First-principles data

Task: estimate the B3PW91 result for a neutral Na interstitial in Na2Ga2GeS6 (space group Fdd2) (44-atom cell).
Answer: computed maximum bandgap in the neighbourhood of the Fermi energy 2.451 eV, computed highest occupied to lowest unoccupied eigenvalue gap 1.392 eV, M_tot per cell 1 μB and highest spin magnetic moment among all atomic sites 0.196 μB
Experiment gives undoped Na2Ga2GeS6 (Fdd2) a band gap of 3.1 eV.

Task: estimate the HSE06+D3(BJ) result for VTiZr2S8 (space group P-3m1, no. 164).
Answer: computed maximum bandgap in the neighbourhood of the Fermi energy 0.202 eV, computed highest occupied to lowest unoccupied eigenvalue gap 0.202 eV and highest spin magnetic moment among all atomic sites 1.362 μB